DFT results

SrSc₂NbO₆ (Pmc2₁) by r2SCAN (remark: doubtful: it includes the strain energy of another functional's geometry) → E_f -3.3 eV atom⁻¹
CuLi₂F₃ (I4/mmm) by PET-MAD-S 1.6 (machine-learned potential) (remark: doubtful: it relaxed to a cell whose proportions differ from the given one's by over 8%) → E_f -2.4 eV atom⁻¹
ordered CaGa₀.₅In₀.₅ (Amm2) by PET-OMAD-S (machine-learned potential) → E_f -0.5 eV atom⁻¹
ordered Hf₀.₅Zr₀.₅O₂ (Cmmm) by PBE → E_f -3.4 eV atom⁻¹
Sc₂AgTiN₄ (P-6m2) by PET-MAD-S 1.6 (machine-learned potential) → E_f -1.2 eV atom⁻¹
Cd₆Hg₂S₃Se₅ (R3m) by r²SCAN+SOC (remark: doubtful: it includes the strain energy of another functional's geometry) → E_f -0.5 eV atom⁻¹
RuCoNiAl6 (Imm2) by PET-OMat-S (machine-learned potential) → E_f -0.3 eV atom⁻¹
W2MoO9 (Cmmm) by PBE (remark: doubtful: it includes the strain energy of another functional's geometry) → E_f -2.1 eV atom⁻¹
NiPdSi₂ (P2₁) by PBEsol → E_f -0.4 eV atom⁻¹
tetragonal YOCl (P4/nmm) by PBE → E_f -3.1 eV atom⁻¹ [lab value: formation enthalpy = -1005 kJ/mol (powder, 298 K, solution calorimetry in 4 N HCl)]
InGaAsSb (Ima2) by r2SCAN → E_f -0.3 eV atom⁻¹
MnFeCo₆ (P4/mmm) by PBEsol → E_f 0.1 eV atom⁻¹
ordered Cd₀.₅Zn₀.₅O (P-4m2) by r2SCAN (remark: doubtful: it includes the strain energy of another functional's geometry) → E_f -1.4 eV atom⁻¹
BaCaRu2O6 (Imm2) by AM05 → E_f -1.9 eV atom⁻¹
ZrSiC₂ (P3m1) by optB88-vdW (remark: doubtful: it includes the strain energy of another functional's geometry) → E_f -0.1 eV atom⁻¹
Ru₃Ni₅Ge₂Si₂ (P3m1) by PET-OMat-S (machine-learned potential) → E_f -0.3 eV atom⁻¹
AsZrN₂Cl (I-4m2) by SevenNet-l3i5 (machine-learned potential) → E_f -0.4 eV atom⁻¹
Co₃SeSn₂Te (R3m) by RPBE (remark: doubtful: it includes the strain energy of another functional's geometry) → E_f 0.0 eV atom⁻¹
CrMoO6 (P4/mmm) by PBEsol → E_f -1.6 eV atom⁻¹
AgSn₂ (P6/mmm) by PBEsol → E_f 0.1 eV atom⁻¹
MnCu3 (Pm-3m) by LDA (remark: not the ground state) → E_f 0.3 eV atom⁻¹
Ca₂ScNbO₆ (P4/mmm) by BLYP → E_f -3.2 eV atom⁻¹
NiPtCuAl (F-43m) by PW91 → E_f -0.4 eV atom⁻¹
Fe2PtNi5 (P4/mmm) by PBEsol → E_f -0.1 eV atom⁻¹